Computed values

Ga$_4$Al$_2$P$_5$As [Pmm2, orthorhombic]; GFN1-xTB (tight binding); volume 22 Å3/atom
ZrV$_4$Nb$_3$N$_8$ [R3m, rhombohedral], pressure: 10 GPa; CHGNet 0.3.0 (machine-learned potential); volume 10 Å3/atom
CdZn$_6$Se$_3$Te$_4$ [R3m, rhombohedral], +3% (0001) biaxial strain; PBEsol; volume 27 Å3/atom
cubic lanthanum cobaltite [Pm$\bar{3}$m, cubic], pressure: 3 GPa; MACE-MPA-0 (machine-learned potential); volume 11 Å3/atom [experimental value: LaCoO3 (Pm-3m) at ambient pressure: volume = 11.15 Å³/atom (diffraction)]
Mg$_2$HgZnO$_4$ [I4mm, tetragonal]; PBE; volume 12 Å3/atom
Al$_4$SbPAs$_2$ [Pm, monoclinic], -2% (001) biaxial strain; GFN1-xTB (tight binding); volume 22 Å3/atom
MnTe (manganese telluride) [P6$_3$/mmc, hexagonal], +2.4% (0001) biaxial strain; PET-OMat-S (machine-learned potential) (remark: doubtful: it relaxed to a cell whose proportions differ from the given one's by over 8%); volume 24 Å3/atom [experimental value: unstrained MnTe (Fm-3m): volume = 26.73 Å³/atom (diffraction)]
La$_2$NiSiS$_6$ [P4/mmm, tetragonal]; WC; volume 19 Å3/atom
ZrCoP [F-43m]; MACE-MPA-0 (machine-learned potential); volume 15 Å3/atom
In$_3$Al$_3$P$_2$Sb$_4$ [P3m1, trigonal], pressure: 1 GPa; r2SCAN; volume 29 Å3/atom
matlockite (PbFCl) [P4/nmm, tetragonal]; LDA; volume 19 Å3/atom [experimental value: volume = 20.32 Å³/atom (diffraction)]
ordered GeS$_{0.5}$Se$_{0.5}$ [R$\bar{3}$m, rhombohedral]; PBE; volume 21 Å3/atom
InGaNSb [P3m1], +1% biaxial strain in the (0001) plane; PBE; volume 23 Å3/atom
LiO4Cl [Cmcm]; MACE-MPA-0 (machine-learned potential); volume 14 Å3/atom [experimental value: LiO4Cl (Pnma): volume = 11.91 Å³/atom (173 K, diffraction)]
Pb2NbSnO6 [P4/mmm]; PBEsol; volume 14 Å3/atom
β-iron monoboride; PBE; volume 8 Å3/atom [experimental value: volume = 8.23 Å³/atom (300 K, diffraction)]
Mo4RuCo [R-3m], at 3 GPa; PBEsol; volume 16 Å3/atom
NaSn$_3$ [Pm$\bar{3}$m, cubic]; AM05; volume 26 Å3/atom
YNbO4 [P21]; PBEsol; volume 12 Å3/atom [experimental value: YNbO4 (C2/c): volume = 12.36 Å³/atom (diffraction)]
TiW$_3$ [C2/m, monoclinic]; EAM (force field); volume 16 Å3/atom
spinel cadmium aluminum selenide; PBE; volume 24 Å3/atom [experimental value: CdAl2Se4 (I-4): volume = 25.20 Å³/atom (diffraction)]
W$_5$Ge$_3$ [P6$_3$/mcm, hexagonal]; PET-MAD-S 1.6 (machine-learned potential); volume 15 Å3/atom
Ca$_3$In$_2$Bi$_4$ [Pnnm, orthorhombic]; PBEsol; volume 32 Å3/atom
MgZn$_5$O$_6$ [P3m1, trigonal]; CHGNet 0.3.0+D3(BJ) (machine-learned potential); volume 12 Å3/atom
Be$_3$ZnO$_4$ [I$\bar{4}$2m, tetragonal]; r2SCAN+rVV10; volume 8 Å3/atom
FeCoNi [P3m1, trigonal], under uniaxial strain of +2% in the [0001] direction; MACE-MPA-0 (machine-learned potential); volume 11 Å3/atom
La$_2$CoNi [R3m, rhombohedral], pressure: 4 GPa; CHGNet 0.3.0 (machine-learned potential) (remark: doubtful: it relaxed to a cell whose proportions differ from the given one's by over 8%); volume 23 Å3/atom
ordered Ga$_{0.8}$In$_{0.2}$N [R$\bar{3}$m, rhombohedral], +0.5% (0001) biaxial strain; GFN1-xTB (tight binding); volume 12 Å3/atom
IrCoNi2Si4 [Pm], -1.5% biaxial strain in the (001) plane; PBEsol; volume 12 Å3/atom
Al$_5$N$_2$Sb$_2$As [C2, monoclinic]; PET-MAD-S 1.6 (machine-learned potential); volume 18 Å3/atom
Ba$_2$TiSnO$_6$ [Fm$\bar{3}$m, cubic]; MACE-MPA-0+D3(BJ) (machine-learned potential); volume 13 Å3/atom
SnMgO$_2$ [P4mm, tetragonal]; rVV10; volume 18 Å3/atom